Calculated properties

| Crystal | Space group | Case | Functional | Remark | Computed band gap [eV] | observed |
|---|---|---|---|---|---|---|
| In-Ga-Al compound InGa2Al | P4/mmm | - | DFT-HSE06 | doubtful: it relaxed to a cell whose proportions differ from the given one's by over 8% | 0.00 | - |
| Ir-Rh-Cd-In compound IrRhCdIn | F-43m | - | LDA+SOC | - | 0.00 | - |
| La-Cu-Au compound La2CuAu | Amm2 | - | revTPSS | - | 0.00 | - |
| BaP3 | P21/c | - | TASK | - | 2.14 | - |
| silver indium gallium selenide (Ag2InGaSe4) | I-42m | - | DFT-HSE06 | - | 0.82 | AgGa0.5In0.5Se2 (alloy, I-42d): band gap 1.4 eV (optical transmission edge) |
| indium gallium phosphide (InGaP2) | P3m1 | 1.5 GPa | DFT-r2SCAN | - | 1.11 | InGaP2 (phase not stated) at ambient pressure: band gap 1.8 eV |
| Cu2CdSiSe4 | I-42m | - | HSE12 | - | 1.88 | - |
| Zr2InN | P63/mmc | +2% biaxial strain in the (11-20) plane, other dimensions held | DFT-r2SCAN | - | 0.00 | - |
| magnesium yttrium scandium nitride (MgY2ScN) | P4/mmm | - | sX-LDA | - | 0.00 | - |
| CsAcTeSe | R3m | - | RS-DDH | - | 3.21 | - |
| Ag6TeSe6 | R-3m | - | DFT-HSE06 | - | 0.00 | - |
| Sn4Se7S | R3m | - | DFT-HSE06 | - | 1.02 | - |
| hafnium copper silicide (HfCuSi2) | P4/nmm | under biaxial strain of +2.4% in the (001) plane | DFT-HSE06 | - | 0.00 | - |
| calcium copper aluminum sulfide (CaCu2AlS4) | I-42m | lattice fixed to that of CaAg2AlS4 | HSEsol+SOC | - | 0.00 | - |
| BeAu2SiSe4 | I-42m | - | DFT-HSE06 | - | 0.83 | - |
| silver boride (AgB) | R-3m | - | vdW-DF-cx | - | 0.00 | - |